At the EAM (force field) level, W3Ni4 (I4/mmm) (remark: doubtful: it relaxed to a cell whose proportions differ from the given one's by over 8%) shows a bulk modulus B_0 of 190 GPa.

At the r²SCAN+D3(BJ) level, C4H8I4Sn (P-421c, #114) (under 6 GPa pressure) shows a lattice constant a of 8.605 Å, a unit-cell edge length c of 6.737 Å, a mass density of 4.543 g/cc, an average distance from each atom to its closest neighbor of 1.387 Å, a shortest H–X distance (X in the first shell) of 1.081 Å and a maximum first-shell bond length around hydrogen of 1.082 Å. Measurements on C4H8I4Sn (P-421c) at ambient pressure find a = 9.402, c = 7.405 Å (298 K, diffraction).

According to GGA-PBEsol, Rb2Li2ZrS4 (C222) has a mass density of 2.833 g/cc, an average distance from each atom to its closest neighbor of 2.660 Å, a lattice constant a of 6.015 Å, a unit-cell edge length b of 13.15 Å, a unit-cell edge length c of 5.991 Å and an average S-site bond length (3 nearest neighbors) of 2.465 Å.

According to HSE06+D3, alpha-CF4 (C2/c, #15) (remark: doubtful: the pseudopotential, basis or grid may have caused an error) has a mean atomic volume of 13.2 Å3/atom. As measured, CF4 (C2/c) has a volume of 13.28 Å³/atom (diffraction).

At the r²SCAN level, Al2TaC2 (aluminum tantalum carbide) (Imm2, #44) shows a mean atomic volume of 11.8 Å3/atom.

At the LAK level, LiIn2F6 (lithium indium fluoride) (P321, #150) shows a calculated band gap of 0.00 eV.

According to r²SCAN, CoZr4N5 (cobalt zirconium nitride) (I4/m, #87) (AFM, alternating (101) planes) has a magnetization M of 0.00 Bohr magnetons per atom.

At the GGA-PBEsol level, BaZrGeO5 (C2/c) shows a strong optical absorption onset E_onset at 10 μm⁻¹ of 4.713 eV, a 589 nm reflectivity of 12.61 %, an optical constant n at 589 nm of 2.101, an extinction coefficient at 589 nm of 0.000, an optical constant n at 193 nm of 1.868 and an extinction coefficient at 193 nm of 1.013.

According to GGA-PBEsol, BiHgAsSe (R3m, #160) (at the lattice parameters of HgInAsSe) has a calculated band gap of 0.00 eV.

According to r²SCAN+D3(BJ), Al3Ga5TeSe7 (P3m1, #156) (under 6 GPa pressure) has a direction-averaged hole mass m_h (harmonic mean) of 0.278 mₑ.

According to r²SCAN, intermetallic Co7Ir (I4/mmm, #139) has a magnetization M of 1.76 Bohr magnetons per atom.

According to PET-OMat-S (machine-learned potential), Al2Ni2PtIrTi2 (P-4m2, #115) (remark: without LO-TO splitting) has a top zone-centre optical mode of 352 cm^-1.

At the mTASK level, Ba2TlNbO6 (I4/m) shows a calculated direct gap E_g,dir of 3.193 eV.

At the MACE-MPA-0+D3(BJ) (machine-learned potential) level, SrCa2Al4O9 (strontium calcium aluminum oxide) (R32, #155) shows a shear modulus (VRH average) of 68.82 GPa, a VRH Young's modulus of 180.9 GPa, a C11 of 351.1 GPa, a C12 of 109.7 GPa, a C13 of 26.45 GPa and a C33 of 432.8 GPa.

According to PET-OMat-S (machine-learned potential), Hf3TiTa4Si4 (hafnium titanium tantalum silicide) (Amm2, #38) (uniaxial strain ε = -1% along [010]) has a mean atomic volume of 17.5 Å3/atom.

According to LDA, ZrPo (P63/mmc) (+1.5% uniaxial strain along [1-100], other dimensions held) (remark: without LO-TO splitting) has a top zone-centre optical mode of 169 cm^-1.

According to r²SCAN, intermetallic NiAuIn (Imma, #74) (uniaxial strain ε = -0.8% along [010]) has a maximum first-shell bond length around gold of 3.296 Å and a ⟨ε_⊥⟩ of 0.282 %.

According to GGA-PBEsol, Cu2ZnO4 (I41/a) (-2.4% biaxial strain in the (001) plane) has a mean atomic volume of 9.4 Å3/atom.

According to LDA, TaTiSTe3 (P3m1, #156) has a calculated band gap of 0.00 eV.

According to SG4, intermetallic Pt5Sn2 (P4/mmm, #123) (uniaxial strain ε = +2% along [110]) has a N(E) within ~0.2 eV of E_F of 0.208 states/eV per atom, an E(ε) − E(0) of 4.233 meV atom⁻¹ and a uniaxial stress (tension positive) of 3.643 GPa.

At the v2-sregTM level, Pt5S3Se6Te (P3m1, #156) (under biaxial strain of +1.5% in the (0001) plane) shows a N(E) within ~0.4 eV of E_F of 0.267 states/eV per atom.

At the r²SCAN level, Mo3As (molybdenum arsenide) (Pm-3n, #223) shows a formation energy of -0.02 eV atom⁻¹.

At the rVV10 level, VHf4S8Te2 (P3m1, #156) shows a mean atomic volume of 23.5 Å3/atom.

At the HSE level, Au6Sn2Bi3Sb (gold tin bismuth antimonide) (Amm2, #38) (uniaxial strain ε = +1.6% along [001]) shows a N(E) within ~0.4 eV of E_F of 0.344 states/eV per atom, an E(ε) − E(0) of 1.776 meV atom⁻¹ and a uniaxial stress (tension positive) of 1.501 GPa.

At the HSEsol level, TiSe5 (titanium selenide) (Cmcm, #63) (under biaxial strain of +1.2% in the (010) plane) shows a calculated band gap of 0.00 eV.

At the MS-PBEl level, AlB2-type ZrB2 (uniaxial strain ε = -2% along [0001]) shows a N(E) within ~0.2 eV of E_F of 0.109 states/eV per atom, an E(ε) − E(0) of 5.321 meV atom⁻¹ and a uniaxial stress (tension positive) of -8.020 GPa.

According to LDA, FeSi (iron silicide) (F-43m, #216) has a magnetization M of 0.00 Bohr magnetons per atom. When FeSi (phase not stated) is measured, the saturation moment per atom is 0.1 μB (5 K, disordered alloy, per Fe atom, magnetisation measurements).

At the PBEsol+U level, intermetallic LuV2 (P6/mmm, #191) shows a N(E) within ~0.2 eV of E_F of 1.224 states/eV per atom and an average band velocity magnitude at E_F of 2.470 10⁵ m/s.

According to rev-vdW-DF2, AlB2N2As (Fmm2, #42) has a formation energy of -0.56 eV atom⁻¹.

According to PBEsol+DMFT, CoNiV2Sb4 (cobalt nickel vanadium antimonide) (P-3m1, #164) has a largest long-lived d-shell local moment in the paramagnetic state of 0.697 μB, a max. instantaneous d moment of 2.119 μB and a quasiparticle mass enhancement 1/Z of 1.531.

At the GGA-PBEsol level, NdPd2Sn2 (I4/mmm) (-3% uniaxial strain along [100], other dimensions held) (remark: doubtful) shows a N(E) within ~0.2 eV of E_F of 2.046 states/eV per atom and a spin polarisation in the vicinity of the Fermi level of 68.11 %.

At the GGA-PBEsol level, Lu8O8H7F (R3m, #160) (under 10 GPa pressure) shows a mean atomic volume of 10.9 Å3/atom.